Simulation summary

BEEF-vdW gives TaIrSi in F-43m (ε_[111] = -1.5%, uniaxial) an atomic volume of 17.5 Å³/atom. In the lab, unstrained TaIrSi (Pnma) shows a volume of 14.64 Å³/atom (diffraction).
PBEsol predicts that Ti4PtAg in Cmmm has an atomic volume of 16.0 Å³/atom.